Measurements on TiCo (Pm-3m) find a bulk modulus of 154 GPa.
Q: What does r2SCAN give for B2 TiCo (Pm-3m)?
A: The bulk modulus is 161 GPa.

Q: What does BEEF-vdW give for ZrPd (Cmcm)?
A: The a is 3.270 Å, the b-axis lattice constant is 10.483 Å and the lattice parameter c is 4.517 Å.

In experiments on MgFe2O4 (spinel, Fd-3m), the saturation moment per atom is 0.157 μB (0 K).
Task: estimate the PBEsol result for MgFe2O4 (Imma).
Answer: net spin moment 0.03 μB/atom

In the lab, PbMoO4 (I41/a) shows a shear modulus of 24.45 GPa (298 K, Hill average from single-crystal elastic constants, ultrasonic pulse), a Young's modulus of 66 GPa, a Poisson's ratio of 0.35, a C12 of 68 GPa (ultrasound velocities), a C13 of 50.7 GPa (single crystal, 293 K) and a C33 of 91.7 GPa (single crystal).
Q: What does r2SCAN give for wulfenite (PbMoO4) (I4_1/a)?
A: The rigidity modulus μ of the isotropic aggregate is 26.5 GPa, the polycrystalline Young's modulus E is 71.1 GPa, the isotropic Poisson ratio ν is 0.342, the single-crystal elastic constant C12 is 70.5 GPa, the single-crystal elastic constant C13 is 54.3 GPa and the single-crystal elastic constant C33 is 98.2 GPa.

As measured, NiP2 (C2/c) has a formation enthalpy of -129.3 kJ/mol, or -0.4467 eV/atom (298 K, relative to white phosphorus).
Task: estimate the BLYP result for monoclinic NiP2 (C2/c).
Answer: enthalpy of formation -0.32 eV/atom

As measured, CaMgSi2O6 (C2/c) has a static permittivity of 8.3 (monoclinic C2/c, ceramic, at 8-12 GHz, corrected for porosity).
Task: estimate the LDA result for clinopyroxene CaMgSi2O6.
Answer: total (electronic + ionic) dielectric constant 8.3

Measurements on LiInTe2 (I-42d) find a = 6.398, c = 12.46 Å.
Q: What does optB88-vdW give for chalcopyrite LiInTe2 (I-42d)?
A: The a is 6.501 Å and the lattice parameter c is 12.785 Å.

In experiments on KYbSiS4 (monoclinic), the band gap is 2.34 eV (single crystal).
Task: estimate the r2SCANh result for KYbSiS4 (P2_1).
Answer: theoretical energy band gap 1.17 eV

In experiments on CuN3 (I41/a), the formation enthalpy is 279.07 kJ/mol.
Task: estimate the revPBE+D3 result for CuN3 (I41/a).
Answer: enthalpy of formation 0.71 eV/atom

Measurements on AlH3 (R-3c) find a formation enthalpy of -12 kJ/mol, or -0.031 eV/atom (298 K, calorimetry).
Q: What does RPA give for α-alane (AlH3) (single point on the r2SCAN geometry)?
A: The enthalpy of formation is -0.09 eV/atom.

When WB (I41/amd) is measured, the volume is 10.27 Å³/atom (diffraction).
Q: What does SCAN give for α-WB (I4_1/amd)?
A: The cell volume per atom is 10.2 Å³/atom.

Experiment gives PbSO4 (Pnma) a formation enthalpy of -1.5864 eV/atom (single crystal, 298 K).
Task: estimate the BEEF-vdW result for anglesite (PbSO4) (Pnma).
Answer: enthalpy of formation -1.44 eV/atom

Q: What does PBE give for HoCoO3 (Pnma) (remark: 4f levels left out)?
A: The theoretical energy band gap is 0.38 eV.

Task: estimate the HSE06 result for MgNb2O6 (Pbcn).
Answer: high-frequency dielectric constant 4.26

As measured, BaSm2ZnO5 (Pnma) has a = 12.575, b = 5.804, c = 7.198 Å (diffraction, on the paper's own axes).
Task: estimate the r2SCAN0 result for BaSm2ZnO5 (Pnma).
Answer: a 12.509 Å, b-axis lattice constant 5.782 Å and lattice parameter c 7.182 Å

When Nb3Br8 (R-3m) is measured, the volume is 25.64 Å³/atom (diffraction).
Q: What does LDA give for Nb3Br8 (R-3m)?
A: The cell volume per atom is 24.0 Å³/atom.

Task: estimate the optB88-vdW result for cubic VO.
Answer: V spin magnetic moment m_s 1.72 μ_B

Measurements on W18O49 (P2/m) find a = 18.334, b = 3.786, c = 14.044 Å (diffraction structure determination, on the paper's own axes).
Q: What does rVV10 give for W18O49 (P2/m)?
A: The a is 14.223 Å, the b-axis lattice constant is 3.834 Å, the lattice parameter c is 17.950 Å and the unit-cell angle β is 110.55 degrees.

Experiment gives NiSO4 (Cmcm) an ordered moment of 2.1 μB (orthorhombic, for Ni, 4.2 K).
Q: What does vdW-DF2 give for NiSO4 (Cmcm)?
A: The Ni spin magnetic moment m_s is 1.60 μ_B.

Experiment gives LaAlO3 (R-3c) a = 3.79 Å (pseudo-cubic perovskite, single crystal, pseudo-cubic lattice parameter).
Task: estimate the optB86b-vdW result for rhombohedral LaAlO3 (R-3c).
Answer: a 5.378 Å and lattice parameter c 13.117 Å

In experiments on BiVO4 (Pbcn), the volume is 13.44 Å³/atom (diffraction).
Task: estimate the HSE06+D3 result for tetragonal scheelite BiVO4 (I41/a).
Answer: cell volume per atom 12.3 Å³/atom

When YbFeO3 (Pnma) is measured, the volume is 11.01 Å³/atom (diffraction).
Q: What does HSEsol give for orthoferrite YbFeO3?
A: The cell volume per atom is 10.7 Å³/atom.

Experiment gives NaMgF3 (Pnma) a = 5.503 Å (291 K, X-ray powder diffraction, on the paper's own axes).
Q: What does AM05 give for NaMgF3 (Pnma)?
A: The a is 5.540 Å, the b-axis lattice constant is 7.727 Å and the lattice parameter c is 5.400 Å.

Q: What does HSE06 give for KVO3 (Pbcm)?
A: The high-frequency dielectric constant is 2.89.